DFT results

Within r2SCAN+SOC, Ti3AlCo4 (space group Im-3m) is found to have a net moment of 0.4 μB per atom.

alpha-oxygen (O) (external pressure of 3 GPa) was studied in HSE06+D3, where its net moment equals 1.0 μB per atom.

Within r2SCAN, NaPrSe2 (space group R-3m) is found to have a net moment of 0.5 μB per atom.

Within PBEsol, manganese aluminum boride MAB phase is found to have a net moment of 0.1 μB per atom.

Within HSE06, Ag$_2$CdVTe$_4$ (space group I$\bar{4}$2m) is found to have a net moment of 0.1 μB per atom.

ZrFe5O3 (space group P31m) was studied in r2SCAN, where its net moment equals 1.7 μB per atom.

Within r2SCAN, MgSc$_3$Co$_2$ (space group P4/mmm) is found to have a net moment of 0.2 μB per atom.

L10 MnPd (space group P4/mmm) (-0.75% strain applied along the [110] axis) was studied in TM, where its net moment equals 0.0 μB per atom.

Fe$_4$SbAs (space group Imma) was studied in N12 (remark: doubtful: it relaxed to a cell whose proportions differ from the given one's by over 8%), where its net moment equals 1.0 μB per atom.

Rh$_3$Cu$_2$In (space group P4/mmm) was studied in PBEsol, where its net moment equals 0.2 μB per atom.

Within r2SCAN, Sr$_2$Pd$_2$FeRuGe$_4$ (space group C222) (remark: doubtful) is found to have a net moment of 0.3 μB per atom.

GdY$_3$Ir$_6$Ga$_2$ (space group R3m) was studied in HSE06, where its net moment equals 0.6 μB per atom.

paramontroseite vanadium dioxide (space group Pnma) (under biaxial strain of -1% in the (001) plane) was studied in PBEsol+U, where its net moment equals 0.3 μB per atom.

ScMnCuPt (space group F$\bar{4}$3m) was studied in r2SCAN, where its net moment equals 1.1 μB per atom.

In$_2$MnCuF$_6$ (space group Fm$\bar{3}$m) was studied in r2SCAN (remark: doubtful), where its net moment equals 0.4 μB per atom.

NaTbO$_2$ (space group I4$_1$/amd) (under biaxial strain of +0.5% in the (001) plane) was studied in HSE06, where its net moment equals 1.5 μB per atom.

Within LDA, MnHgS2 (space group P3m1) (on the lattice of CdHgS2) is found to have a net moment of 1.2 μB per atom.

Within SCAN+rVV10, MnAu$_2$Ga (space group Fm$\bar{3}$m) (-1.2% strain applied along the [110] axis) is found to have a net moment of 1.0 μB per atom.

Zr$_3$FeO (space group Pm$\bar{3}$m) (in the unit cell of Zr$_3$TiO) was studied in BLYP, where its net moment equals 0.5 μB per atom.

Measurements on BiFeO3 (perovskite) find a saturation moment per atom of 0.01 μB (in a saturating field, 5 K, weak ferromagnetism of canted antiferromagnet, epitaxial film, SQUID magnetometry). rhombohedral bismuth ferrite (space group R3c) (under biaxial strain of -1% in the (0001) plane) was studied in PBEsol0, where its net moment equals 0.0 μB per atom.

TiNiIn (space group P6$_3$/mmc) (in the unit cell of TiPtIn) was studied in PBEsol, where its net moment equals 0.0 μB per atom.

CaNi$_4$O$_8$ (space group R$\bar{3}$m) (ε = -1.5% along [0001], all other strain components zero) was studied in LDA, where its net moment equals 0.1 μB per atom.

Within HSEsol, ThCr2Si2-type GdIr$_2$Si$_2$ (under biaxial strain of -2% in the (001) plane) is found to have a net moment of 0.0 μB per atom.

Experiment gives Fe2CoSi (F-43m) a saturation moment per atom of 1.3 μB (polycrystal, 1.8 K, SQUID magnetometry). inverse Heusler Fe$_2$CoSi (space group F$\bar{4}$3m) was studied in revTPSS, where its net moment equals 1.2 μB per atom.